formula & symmetry & case & experiment & functional & remark & result \\
\hline
tetragonal Fe$_4$RhZr$_5$ & #123 & (101) surface plane, 12.4 Å thick film & - & DFT (PBEsol) & - & density of states N(E) averaged over approximately E$_F$ ± 0.2 eV 0.918 states/eV per atom; DOS spin polarization near E$_F$ 0.13 %; maximum atom-resolved spin moment 2.292 μB \\
Mn2Rh3Ge & P-3m1 & (11-20) surface, 6.4 Å film & - & HSE06 hybrid DFT & - & magnetic moment per atom 1.65 μ_B/atom \\
MgSbZr & - & (100)-cut slab, with a thickness of about 11 Å, orientation given in the ordered crystal's own axes & - & HSE06 hybrid DFT & - & density of states N(E) averaged over approximately E$_F$ ± 0.2 eV 0.322 states/eV per atom \\
tetragonal GaIn$_6$N$_8$Y & #111 & - & - & DD-PBE0 & - & theoretical widest DOS gap near the Fermi level E$_F$ 0.870 eV; theoretical HOMO-LUMO gap 0.870 eV \\
monoclinic ClGdO$_4$W & #12 & Te$_{Cl}$ defect, 1 in every 4 substituted & - & HLE17 & - & total magnetic moment per cell 27 μB; maximum atom-resolved spin moment 6.643 μB \\
monoclinic Mo$_2$Pt$_5$Rh$_2$ & #12 & (100) surface plane, 8.2 Å thick film & - & DFT-LDA & doubtful: it includes the strain energy of another functional's geometry & specific surface energy 2.81 J/m² \\
orthorhombic Co$_3$FePd$_3$ & #44 & (010) surface plane, 8.9 Å thick film & - & PET-OMat-S (machine-learned potential) & - & specific surface energy 1.94 J/m² \\
tetragonal BaCaFeO$_6$Sr & #82 & - & - & PET-OMat-S (machine-learned potential) & - & alloy formation enthalpy from the I4/m parent compounds Ba$_2$SrFeO$_6$ and Ca$_2$SrFeO$_6$ 24.35 meV per atom \\
monoclinic Sb$_4$Te$_3$ & #12 & Pb$_{Sb}$ defect (site 4 of 4), 1 in every 24 substituted & - & HSE06+D3(BJ) & - & theoretical HOMO-LUMO gap 0.000 eV \\
CoPtCu & I4mm & - & - & r2SCAN meta-GGA & - & density of states N(E) averaged over approximately E$_F$ ± 0.2 eV 0.548 states/eV per atom; ⟨v$_F$⟩ 4.617 10⁵ m/s; DOS spin polarization near E$_F$ -43.77 %; maximum atom-resolved spin moment 2.113 μB \\
monoclinic MoS$_3$TaTe & #10 & In$_{Mo}$ defect, 1 in every 4 substituted & - & PET-MAD-S 1.6 (machine-learned potential) & doubtful: it includes the strain energy of another functional's geometry & energy of substitution 2.89 eV \\
monoclinic CdGe$_2$N$_4$Zn & #7 & - & - & SevenNet-0 (machine-learned potential) & - & bulk elastic modulus 149 GPa \\
rhombohedral CuPt$_4$Se$_8$ & #166 & - & - & DFT (PBEsol) & - & density of states N(E) averaged over approximately E$_F$ ± 0.4 eV 0.238 states/eV per atom \\
TaIrGe & F-43m & (110) surface, 8.4 Å film & bulk TaIrGe (cubic half-Heusler (LiAlSi-type), F-43m): band gap 1.64 eV (ceramic, 300 K, UV-vis diffuse reflectance) & DFT (PBEsol) & - & theoretical energy band gap 0.00 eV \\
Cr & Pm-3n & Pb substituting for Cr (14-fold site), 1 in 32 & - & r2SCAN meta-GGA & - & cell parameter a 4.554 Å; average nearest-neighbor distance at the 14-coordinate dopant site 2.730 Å; relative change in mean atomic volume 3.032 % \\
monoclinic Al$_4$BaSe$_7$ & #7 & - & - & vdW-DF2 & - & theoretical widest DOS gap near the Fermi level E$_F$ 2.561 eV; theoretical HOMO-LUMO gap 2.561 eV \\
trigonal S$_3$SeVW & #156 & neutral Vac$_{V}$ defect (next to 3 S and 3 Se), supercell size: 36 atoms, reference: pure elements & - & r2SCAN meta-GGA & doubtful: it includes the strain energy of another functional's geometry & defect formation enthalpy ΔH$_f$ 4.46 eV \\
orthorhombic Ca$_2$MgSr$_2$Zn$_3$ & #69 & - & - & MS-B86bl & doubtful: it includes the strain energy of another functional's geometry & alloy formation enthalpy from the I4/mmm parent compounds Sr$_4$MgZn$_3$ and Ca$_4$MgZn$_3$ 8.859 meV per atom \\
monoclinic AgBaCuSSe & #12 & - & - & r2SCAN meta-GGA & doubtful: the cell and its end members may not have kept one structure & alloy formation enthalpy from the Cmme parent compounds BaAgCuSe$_2$ and BaAgCuS$_2$ 7.508 meV per atom \\
trigonal mercury(II) bromide (HgBr$_2$) & #164 & nanosheet, thickness of 2 layers & bulk HgBr2 (Cmc21): band gap 3.6 eV (diffuse reflectance) & rev-vdW-DF2 & - & theoretical energy band gap 1.70 eV \\
CdHgTe2 & Pmn21 & - & - & HSE06 hybrid DFT & doubtful: it includes the strain energy of another functional's geometry & alloy formation enthalpy from the P42/mnm parent compounds CdTe and HgTe 1.791 meV per atom \\
tetragonal Ge$_4$N$_8$SiSn & #82 & Al$_{Ge}$ defect, 1 in every 8 substituted & - & HSE06 hybrid DFT & - & total magnetic moment per cell 1 μB \\
magnesium metasilicate ilmenite & - & Ta$_{Mg}$ defect, 1 in every 8 substituted & - & r2SCAN meta-GGA & - & cell parameter a 4.738 Å; c lattice constant 13.92 Å; average nearest-neighbor distance at the 6-coordinate dopant site 2.176 Å; relative change in mean atomic volume 2.952 % \\
WPt3Ag2 & P4/mmm & - & - & r2SCAN meta-GGA & - & reflectance (589 nm) 58.69 %; refractive index at 589 nm 2.788; imaginary part of the refractive index at 589 nm 3.556; refractive index at 193 nm 1.379; imaginary part of the refractive index at 193 nm 1.794 \\